First-principles data

Measurements on CuKO (I-4m2) find a volume of 19.82 Å³/atom (diffraction). Calculations on CuKO (space group Cmcm) with r²SCAN yield a volume of 21 Å³ per atom.
With r²SCAN, we obtain for AgAuF4Na2 (space group P2/m) a density of 5.94 g/cm³, an energy above competing phases of 23 meV/atom and a cohesive energy of 3.47 eV/atom.
When BeTe (F-43m) is measured, the smallest direct gap is 4.1 eV (298 K). With G₀W₀@r2SCAN, we obtain for BeTe (space group F-43m) a least direct gap by G0W0 from r2SCAN of 5.07 eV and an excess of the least direct gap over the band gap by G0W0 from r2SCAN of 1.82 eV.
With r2SCAN+rVV10, we obtain for F6Li3Lu (space group R3) a lowest optical vibration at Γ of 142 cm⁻¹ and a highest vibration at Γ, with the longitudinal shift of 597 cm⁻¹.
Calculations on Ca3Ga2O8Ti (space group Pc) with r²SCAN yield a magnetic moment of 0.0 μB per atom.
When OSn (P4/nmm) is measured, the smallest direct gap is 2.27 eV. With HSE, we obtain for OSn (space group Pca2_1) a computed least direct gap of 2.99 eV.
With r2SCAN+rVV10, we obtain for Bi3Cl2NaO4 (space group Amm2) a density of 7.20 g/cm³, an energy above competing phases of -17 meV/atom and a cohesive energy of 3.86 eV/atom.
Calculations on Ti4WSb (space group Cmmm) with r²SCAN yield a formation energy of -0.1 eV per atom.
When B2Co3Sc (P6/mmm) is measured, the volume is 10.27 Å³/atom (diffraction). Calculations on B2Co3Sc (space group P6/mmm) with r²SCAN yield a volume of 10 Å³ per atom.
Calculations on cubic O3SrV with r²SCAN yield a formation energy of -3.0 eV per atom.
With r²SCAN, we obtain for CaPtSr3 (space group Pm-3m) a volume of 43 Å³ per atom.
With r2SCAN+rVV10, for its lowest face, we obtain for As2BaCu2 (space group I4/mmm) a surface energy of 0.65 J/m² and a work function of 3.49 eV.